Computed values

When Sc2Ge2Te5 (space group P-3m1) (+1.2% biaxial strain in the (0001) plane) is calculated with rev-vdW-DF2, the ε<sub>⊥</sub> (normal to the (0001) plane) is -0.856 %. We ran PET-OMAD-S (machine-learned potential) on PtPdMg2 (space group C2/m) and found that its mean atomic volume is 15.9 Å³/atom. We ran PBE on an isolated sheet of MoSe<sub>2</sub> and found that its E<sub>vac</sub> − E<sub>CBM</sub> is 3.89 eV. We ran r2SCAN on NiIrTi<sub>2</sub>Si<sub>2</sub> (space group Pmn2<sub>1</sub>) (ε<sub>biax</sub> = +1.5% in the (100) plane) and found that its theoretical bandgap energy is 0.00 eV. We ran r2SCAN on Mg3As2 (space group Pn-3m) (+0.8% biaxial strain in the (001) plane) (remark: without LO-TO splitting) and found that its ω<sub>max</sub>(Γ) is 367 cm^-1. When Li<sub>6</sub>PBi (space group P-6m2) (+1.5% equibiaxial strain in (0001), other strain components zero) is calculated with PBEsol (remark: without LO-TO splitting), the ω<sub>max</sub>(Γ) is 490 cm^-1. We ran PBEsol on CrZrN<sub>2</sub> (space group P-6m2) (remark: not the ground state) and found that its calculated density is 5.783 g/cm^3, its nearest-neighbor distance averaged over all atoms is 2.093 Å, its lattice parameter a is 3.625 Å, its lattice parameter c is 4.321 Å and its avg. NN distance at the Cr site (5 neighbors) is 2.120 Å. When MoP (space group P-6m2) (+2.4% uniaxial deformation along [11-20]) is calculated with r2SCAN, the N(E) within ~0.2 eV of E<sub>F</sub> is 0.406 states/eV per atom and the mean magnitude of the group velocity on the Fermi surface is 5.963 10⁵ m/s. When ordered Ga<sub>0.25</sub>In<sub>0.75</sub>Sb (space group Amm2) (+3.6% uniaxial deformation along [010]) is calculated with SevenNet-l3i5 (machine-learned potential), the elastic strain energy is 4.921 meV atom⁻¹ and the uniaxial normal stress (compression negative) is 1.254 GPa. When Mg<sub>2</sub>SrN<sub>2</sub> (space group P4mm) (-1% uniaxial deformation along [100]) is calculated with PBEsol, the lattice parameter c is 5.701 Å, the calculated density is 3.390 g/cm^3, the nearest-neighbor distance averaged over all atoms is 2.144 Å, the shortest N–neighbor distance in the first coordination shell is 2.028 Å, the distance from N to its farthest first-shell neighbor is 2.224 Å and the mean ε<sub>trans</sub> is 0.146 %. We ran PBE+D3(BJ) on BiSb (space group F-43m) and found that its heat of formation is 0.36 eV atom⁻¹. We ran r2SCAN on SnLi<sub>2</sub>F<sub>6</sub> (space group P-31m) and found that its conduction-band effective mass is 0.79 m_e. We ran HSE06 on V<sub>2</sub>Te<sub>3</sub> (space group R-3) (ε<sub>biax</sub> = +2% in the (0001) plane) and found that its magnetization M is 0.87 μ_B/atom. Experiment gives ZrBr4 (cubic, Pa-3) a formation enthalpy of -759 kJ/mol. When ZrBr<sub>4</sub> (space group P2/c) is calculated with r²SCAN+D3(BJ), the heat of formation is -1.82 eV atom⁻¹. When an isolated sheet of Bi<sub>2</sub>SrO<sub>4</sub> (ε<sub>biax</sub> = +0.75% in plane) is calculated with PBE, the E<sub>vac</sub> − E<sub>CBM</sub> is 1.94 eV. We ran GW (G₀W₀@PBE) on Sn3CdO4 (space group Cm) and found that its theoretical min. direct gap is 1.545 eV. When Al<sub>4</sub>PAs<sub>2</sub>Sb (space group Pmm2) (-1% uniaxial deformation along [001]) is calculated with PBEsol, the lattice parameter a is 4.081 Å, the lattice parameter b is 4.083 Å, the lattice parameter c is 11.36 Å, the calculated density is 3.602 g/cm^3, the nearest-neighbor distance averaged over all atoms is 2.463 Å and the shortest Al–neighbor distance in the first coordination shell is 2.409 Å. We ran PBE+D3(BJ) on AgCsO (space group I4/mmm) (at 2 gigapascals) and found that its theoretical bandgap energy is 1.54 eV. We ran revPBE on NbBiLi<sub>2</sub>O<sub>6</sub> (space group Amm2) (+3% uniaxial deformation along [010]) (remark: doubtful) and found that its conduction-band effective mass is 0.68 m_e. We ran PET-MAD-S 1.6 (machine-learned potential) on an isolated sheet of HgPbSe<sub>2</sub> (remark: without LO-TO splitting) and found that its ω<sub>max</sub>(Γ) is 175 cm^-1. When Al<sub>9</sub>Sr<sub>5</sub> (space group R-3m) (+2% equibiaxial strain in (0001), other strain components zero) is calculated with PBE, the theoretical bandgap energy is 0.00 eV. We ran HSE06@PBE on ordered Ga<sub>1.5</sub>Al<sub>0.5</sub>S<sub>3</sub> (space group R3) and found that its theoretical bandgap energy is 2.07 eV. We ran PBEsol on NiCo<sub>2</sub>PtSi<sub>8</sub> (space group R3m) (remark: doubtful: it includes the strain energy of another functional's geometry) and found that its heat of formation is -0.52 eV atom⁻¹. In experiments on Mg0.5Zn0.5O (alloy), the band gap is 4.5 eV (film, metastable solid solution). When ordered Mg<sub>0.5</sub>Zn<sub>0.5</sub>O (space group P3m1) is calculated with GW (G₀W₀@PBE), the theoretical bandgap energy is 3.45 eV. When SnNi<sub>3</sub>O<sub>6</sub> (space group R3) is calculated with r2SCAN, the magnetization M is 0.40 μ_B/atom. Experimentally, Si3N4 (P63/m) has a volume of 10.39 Å³/atom (150 K, diffraction). We ran PBE on beta-Si<sub>3</sub>N<sub>4</sub> (initialized in the P63 phase) and found that its mean atomic volume is 10.6 Å³/atom. We ran PET-MAD-S 1.6 (machine-learned potential) on Ti<sub>3</sub>TaSi<sub>4</sub> (space group Pm) and found that its mean atomic volume is 14.8 Å³/atom. When Ru<sub>2</sub>SrBaO<sub>6</sub> (space group Imm2) (+4.5% shear, axes [001] and [100]) is calculated with PBE, the N(E) within ~0.2 eV of E<sub>F</sub> is 0.421 states/eV per atom, the spin polarization near the Fermi level is -32.68 %, the highest spin moment of any atom is 1.326 μB, the elastic strain energy is 4.876 meV atom⁻¹ and the tangential stress is 2.919 GPa. When GaHgSSe (space group P-6m2) is calculated with LDA (remark: doubtful: it relaxed to a cell whose proportions differ from the given one's by over 8%), the mean atomic volume is 24.6 Å³/atom. We ran r²SCAN+D3(BJ) on PaYO<sub>4</sub> (space group I4<sub>1</sub>/amd) (ε<sub>biax</sub> = +1.5% in the (001) plane) and found that its conduction-band effective mass is 2.19 m_e. Experimentally, BN (hexagonal (layered), P63/mmc) has a smallest direct gap of 6.42 eV (film, 300 K, photocurrent excitation spectroscopy). When h-BN (space group P63/mmc) (+1.2% biaxial strain in the (0001) plane) is calculated with GW (G₀W₀@PBE), the theoretical min. direct gap is 5.063 eV. When CPb<sub>3</sub> (space group P-4m2) is calculated with SCAN, the theoretical bandgap energy is 0.00 eV.